[r²SCAN] cubic perovskite BaRuO3 (space group Pm-3m), at 2 GPa (remark: doubtful): net moment = 0.46 μB per atom [experiment: BaRuO3 (3C cubic perovskite, Pm-3m) at ambient pressure: saturation moment per atom 0.16 μB]
[r²SCAN] In2GaAl3P6 (space group P-4m2), -3% biaxial strain in the (110) plane, other dimensions held: hole mass (harmonic mean over directions) = 0.297 m_e, energy relative to the unstrained cell = 24.47 meV/atom, mean in-plane stress, positive in tension = -6.295 GPa
[GGA-PBEsol] TlBiS2 (space group R-3m): lattice constant a = 4.084 Å, lattice constant c = 21.71 Å, density = 7.584 g/cm³, mean distance to the nearest neighbour = 2.904 Å, shortest distance from Bi to its first shell of neighbours = 2.830 Å, longest distance from Bi to its first shell of neighbours = 2.830 Å [experiment: a = 4.15 Å (rhombohedral, hexagonal axes)]
[HSEsol] ClCrP, sheet, in-plane uniaxial ε = +1%, ⊥ shortest lattice translation: calculated band gap = 1.67 eV
[PBE0@PBE] fluorite CdF2 (space group Fm-3m), -2% biaxial strain in the (111) plane: calculated smallest direct gap = 6.278 eV [experiment: unstrained CdF2 (Fm-3m): smallest direct gap 8.4 eV]
[r2SCAN0] Cd2MnZnTe4 (space group Cm): largest spin moment on one atom = 4.529 μB
[SevenNet-0 (machine-learned potential)] MoCo9 (space group P-6m2), +0.8% biaxial strain in the (0001) plane: energy relative to the unstrained cell = 1.989 meV/atom, mean in-plane stress, positive in tension = 3.449 GPa
[rVV10] PdSSe (space group Pca2_1): lattice constant a = 7.590 Å, lattice constant b = 5.853 Å, lattice constant c = 5.759 Å, density = 5.646 g/cm³, mean distance to the nearest neighbour = 2.321 Å, shortest distance from Pd to its first shell of neighbours = 2.386 Å
[PET-OMat-S (machine-learned potential)] AlGd3Ge (space group Pm-3m): longitudinal speed of sound in a polycrystal = 4.636 km/s, transverse speed of sound in a polycrystal = 3.022 km/s, elastic Debye temperature = 311.4 K
[HSE06@PBE] Sn2S3Se (space group Cm), +1.5% biaxial strain in the (100) plane, other dimensions held: calculated smallest direct gap = 1.851 eV
[rVV10] MoO6Te (space group P2_1/m): energy of formation = -1.32 eV per atom
[HSE06@PBE] LaYAl2O6 (space group I-42m): calculated band gap = 5.46 eV
[DFT-LDA] NiBr3 (space group R-3): largest spin moment on one atom = 0.620 μB
[PET-OMat-S (machine-learned potential)] CoNa2O4Ru (space group C2/m), ε_biax = +2.4% in the (100) plane: volume = 11.4 Å³ per atom
[GGA-PBE] MoP3TaW (space group R3): density of states within about 0.2 eV of the Fermi level = 0.484 states/eV per atom
[SevenNet-0 (machine-learned potential)] La2O6PbSn (space group R-3): volume = 16.5 Å³ per atom
[DFT-LDA] MoSn3S8 (space group Pm): volume = 20.7 Å³ per atom
[GGA-PBE] NiSiV (space group Pnma): largest spin moment on one atom = 0.000 μB
[r²SCAN] ordered Si2.5Ge1.5C (space group I-4m2) (remark: doubtful: it includes the strain energy of another functional's geometry): energy of formation = 0.25 eV per atom
[GGA-PBE] Hf3ZrNb2N6 (space group P3m1), -1.2% biaxial strain in the (0001) plane: density of states within about 0.4 eV of the Fermi level = 0.374 states/eV per atom, mean in-plane stress, positive in tension = -4.672 GPa
[GW (G0W0@PBE)] C2SiTi (space group P6_3mc): calculated band gap = 1.67 eV
[GGA-PBEsol] GeTa2Te (space group Imm2): longest distance from Ge to its first shell of neighbours = 2.646 Å
[WC] α-CsI3Sn (space group Pm-3m), uniaxial strain ε = +1.2% along [111]: volume = 47.1 Å³ per atom [experiment: unstrained CsI3Sn (Pnma): volume 43.59 Å³/atom (300 K, diffraction)]
[r²SCAN] C2PtRb2 (space group P-3m1): energy of formation = -0.21 eV per atom